Simulation summary

LAK gives YScN2 (space group P4/mmm, No. 123) a volume of 13.5 Å³ per atom.
Tersoff (force field) predicts that 6H-SiC (space group P6_3mc, No. 186) (under biaxial strain of +1.5% in the (0001) plane) has an energy relative to the unstrained cell of 7.931 meV/atom and a mean in-plane stress, positive in tension of 8.421 GPa.
PBEsol gives CaHfAu2Sn4 (space group P4/mmm, No. 123) a density of states within about 0.2 eV of the Fermi level of 0.484 states/eV per atom.
rev-vdW-DF2 predicts that AlB3N4 (space group Pm, No. 6) (+2% strain applied along the [100] axis) has a volume of 7.7 Å³ per atom.
LDA predicts that CoAl3 (space group Pm-3m, No. 221) (+2.4% strain applied along the [111] axis) has a computed band gap of 0.00 eV.
PET-OMat-S (machine-learned potential) gives CaHgF2I2 (space group R-3m, No. 166) a volume of 37.1 Å³ per atom.
r2SCAN+rVV10 predicts that rock-salt GeSe (space group Fm-3m, No. 225) has a formation energy of -0.17 eV per atom. When GeSe (Pnma) is measured, the formation enthalpy is -50.3 kJ/mol (298.15 K).
optB88-vdW gives Sr3ZrOsO7 (space group I4mm, No. 107) (remark: doubtful) a largest spin moment on one atom of 0.066 μB.
PBEsol predicts that AgBiS2 (space group R-3m, No. 166) has a volume of 21.2 Å³ per atom. Experiment gives AgBiS2 (P-3m1) a volume of 22.79 Å³/atom (diffraction).
EAM (force field) gives CoPt2Ni (space group Cmmm, No. 65) a volume of 12.8 Å³ per atom.
PBEsol predicts that Ru2Ni (space group C2/m) has a lattice constant a of 9.480 Å, a lattice constant b of 2.661 Å, a lattice constant c of 6.114 Å, a density of 11.58 g/cm³, a mean distance to the nearest neighbour of 2.539 Å and a β of the conventional cell of 104.1 °.
PET-OMat-S (machine-learned potential) predicts that Na6CTe (space group P-6m2, No. 187) (remark: without LO-TO splitting) has a highest zone-center phonon frequency of 330 cm⁻¹.
PBEsol predicts that ThAl (space group Cmcm, No. 63) (+3.6% strain applied along the [100] axis) has a lowest optical phonon at the zone centre (negative if imaginary) of 74.97 cm⁻¹.
PBEsol gives MnGeO3 (space group R3c, No. 161) (remark: not the ground state) a largest spin moment on one atom of 4.327 μB. In the lab, MnGeO3 (orthopyroxene (enstatite type), Pbca) shows an ordered moment of 4.27 μB (for Mn, 1.1 K, second Mn sublattice, neutron diffraction).
PBE predicts that InAl2N3 (space group P3m1, No. 156) has a bulk modulus of 163 GPa.
vdW-DF predicts that simple cubic Sb (Pm-3m starting model) has a bulk modulus of 45 GPa. When Sb (R-3m) is measured, the bulk modulus is 42 GPa (298 K).
PET-OMAD-S (machine-learned potential) gives Y2Sc2AlN5 (space group C2/m, No. 12) a shear modulus (Hill average) of 121.3 GPa, a Young's modulus (Hill average) of 295.9 GPa, a Poisson's ratio (Hill average) of 0.220, a longitudinal speed of sound in a polycrystal of 8.165 km/s, a transverse speed of sound in a polycrystal of 4.894 km/s and an elastic Debye temperature of 704.9 K.
PBE predicts that ZrNiC2 (space group Pnma, No. 62) has a volume of 10.0 Å³ per atom.
PBE+SOC gives ordered W0.5Mo0.5N (space group Pmm2, No. 25) (under biaxial strain of +0.5% in the (010) plane) a density of states within about 0.2 eV of the Fermi level of 0.515 states/eV per atom and a mean Fermi velocity of 5.418 10⁵ m/s.
PET-MAD-S 1.6 (machine-learned potential) gives bcc Cs a volume of 117.6 Å³ per atom. Experiment gives it a volume of 110.45 Å³/atom (5 K, diffraction).
PBEsol gives In4GaAs3N8 (space group P3m1, No. 156) a density of states within about 0.4 eV of the Fermi level of 0.124 states/eV per atom.
PBE+D3(BJ) gives CuCd4As3 (space group P-6m2, No. 187) (pressure: 3 GPa) a density of states within about 0.2 eV of the Fermi level of 0.316 states/eV per atom.
PBEsol gives GeGaSbSe4 (space group I-4m2, No. 119) a volume of 23.8 Å³ per atom.
rev-vdW-DF2 predicts that Ge2InSbTe5 (space group P-3m1) (P-3m1 order with 33% unlike pairs) has a volume of 29.8 Å³ per atom.